HfV2H4 in I41/a, -0.5% biaxial strain in the (001) plane
functional: r²SCAN
theoretical E_gap: 0.00 eV

W2MoSi6 in C222, -0.5% uniaxial strain along [001]
functional: HSE
theoretical minimum direct energy gap: 0.979 eV

AgCsP2S6 in Imm2
functional: HSE
theoretical minimum direct energy gap: 1.987 eV

ordered Hf0.75Zr0.25S2 in P-4m2
functional: SevenNet-0 (machine-learned potential)
remark: without LO-TO splitting
highest Γ-point phonon frequency: 329 cm^-1

ordered Ta0.25Nb0.75O2 in C2/m, at 10 gigapascals
functional: r²SCAN
D(E) averaged from about 0.4 eV below to about 0.4 eV above EF: 0.394 states/eV per atom

ordered Sc0.5Al0.5N in Fd-3m
functional: GGA-PBEsol
formation enthalpy: -1.66 eV/atom

Mn2SeTe in R3m, spins ferromagnetic
functional: GGA-PBEsol
mean atomic volume: 27.0 Å³ per atom

ordered Mg3Sb1.5As0.5 in R-3m, at 3 gigapascals
functional: GGA-PBEsol
mean atomic volume: 25.7 Å³ per atom

GePtSiTi in Pmn21, uniaxial strain ∥ [100]: +1%
functional: SCAN
remark: doubtful: the average over energy may be far from the value at the Fermi level itself, and can even change the other way
D(E) averaged from about 0.2 eV below to about 0.2 eV above EF: 0.340 states/eV per atom

LiPtF6 in R-3, -0.5% uniaxial strain along [0001]
functional: GGA-PBE
theoretical E_gap: 0.00 eV

HfN4V2W in P3m1
functional: PET-OMat-S (machine-learned potential)
isotropic shear modulus μ (Hill approximation): 212.7 GPa
VRH Young's modulus: 518.6 GPa
second-order elastic constant C11: 569.7 GPa
second-order elastic constant C12: 136.6 GPa
second-order elastic constant C13: 169.7 GPa
second-order elastic constant C33: 695.4 GPa

Sb2Se2Te in R-3m, +1% biaxial strain in the (0001) plane
functional: DFT-LDA
mean atomic volume: 27.2 Å³ per atom
observed: unstrained Sb2Se2Te (R3m): volume = 28.79 Å³/atom (diffraction)

CdZn2O3 in C2
functional: GGA-PBE
a-axis lattice constant: 10.74 angstrom
b: 4.790 angstrom
c: 6.791 angstrom
density ρ: 5.839 g/cm³
average nearest-neighbor distance: 2.041 angstrom
conventional-cell β: 108.5 °

GaIn4P2Sb3 in R3m, uniaxial strain ∥ [0001]: +1.6%
functional: PET-OMat-S (machine-learned potential)
E(ε) − E(0): 1.797 meV per atom
uniaxial stress σ (positive in tension): 1.172 GPa

Ir3Si in Pm-3m
functional: SevenNet-l3i5 (machine-learned potential)
isotropic shear modulus μ (Hill approximation): 92.03 GPa
VRH Young's modulus: 253.6 GPa
second-order elastic constant C11: 437.6 GPa
second-order elastic constant C12: 299.6 GPa
second-order elastic constant C44: 111.6 GPa
νH: 0.378

rutile WO2 in P42/mnm
functional: LAK
D(E) averaged from about 0.2 eV below to about 0.2 eV above EF: 0.225 states/eV per atom

PdSe in P42/m
functional: r²SCAN
remark: doubtful: it includes the strain energy of another functional's geometry
formation enthalpy: -0.39 eV/atom

zinc-blende SZn, (001) plane strained biaxially by +3%
functional: BLYP
E(ε) − E(0): 9.120 meV per atom
⟨σ∥⟩ (tension positive): 2.354 GPa

Cs2ClI in R-3m
functional: GGA-PBEsol
me*: 0.35 m_e

HfPtSe2Te2 in P2/m, at 3 gigapascals
functional: GGA-PBE
D(E) averaged from about 0.2 eV below to about 0.2 eV above EF: 0.269 states/eV per atom

Y4BiAsO4 in C2/m
functional: MACE-MPA-0 (machine-learned potential)
formation enthalpy: -2.75 eV/atom

B7P8Sc in Pmm2
functional: rev-vdW-DF2
formation enthalpy: 0.11 eV/atom

IIn, 2D form
functional: PET-OMat-S (machine-learned potential)
average in-plane Young's modulus of the sheet: 11.30 N/m

AgCo in P-6m2
functional: TPSS
net magnetic moment μ: 0.89 μB per atom

BaF4Zn in Cmc21
functional: AM05
theoretical E_gap: 5.01 eV

Li2NbNi3O8 in P63mc, (0001) plane strained biaxially by -4.5%
functional: SevenNet-l3i5 (machine-learned potential)
E(ε) − E(0): 25.18 meV per atom
⟨σ∥⟩ (tension positive): -9.128 GPa

IrCo5 in Amm2
functional: SevenNet-l3i5 (machine-learned potential)
min. optical phonon freq. at Γ (imag. as negative): 54.87 cm^-1

HfO8Ta2Ti in Cmmm
functional: SevenNet-l3i5 (machine-learned potential)
B0: 200 GPa

Bi4Ni3 in C2/m
functional: SevenNet-l3i5 (machine-learned potential)
mean atomic volume: 21.2 Å³ per atom

ordered InP0.5Sb0.5 in R3m, at 4 gigapascals
functional: GGA-PBEsol
remark: doubtful
D(E) averaged from about 0.2 eV below to about 0.2 eV above EF: 0.036 states/eV per atom

BiSr in Cmcm
functional: SCAN
remark: doubtful: it includes the strain energy of another functional's geometry
formation enthalpy: -0.82 eV/atom

B2 AlCo in Pm-3m
functional: MACE-MPA-0 (machine-learned potential)
mean atomic volume: 11.6 Å³ per atom